Calculated properties

At the HSE06 level, KMg4P3 [R-3m] shows an average volume per atom of 23.3 Å3/atom.
At the vdW-DF3-opt2 level, ScInW2N6 [Pm] (biaxial ε_∥ = -1%, (100) plane) shows an average volume per atom of 14.0 Å3/atom.
At the PBEsol level, Ca4AuCu [I422] shows an average volume per atom of 27.9 Å3/atom.
According to rVV10, TiCoGe [P-62m] (biaxial ε_∥ = +3.6%, (0001) plane) has an average volume per atom of 14.4 Å3/atom.
At the N12 level, ScSb [P63/mmc] shows an average volume per atom of 24.3 Å3/atom. As measured, ScSb (Fm-3m) has a volume of 25.05 Å³/atom (diffraction).
According to HSEsol+SOC, KZrO3 [C2/m] has an average volume per atom of 14.1 Å3/atom.
At the PBEsol level, Mg2CuAlSe4 [I-42m] shows an average volume per atom of 23.6 Å3/atom.
At the HSE06 level, BaLaAgS3 [Cmcm] (+1.5% uniaxial strain along [001]) shows an average volume per atom of 26.6 Å3/atom.
At the optB86b-vdW level, MgAs2 [I4_122] shows an average volume per atom of 24.1 Å3/atom.
At the MACE-MPA-0 (machine-learned potential) level, SnTaSbO6 [C2] shows an average volume per atom of 13.5 Å3/atom.
At the LDA level, InGaAlSb3 [Cm] shows an average volume per atom of 29.7 Å3/atom.
According to MACE-MPA-0 (machine-learned potential), Mg5S3SeTe [R3m] has an average volume per atom of 26.1 Å3/atom.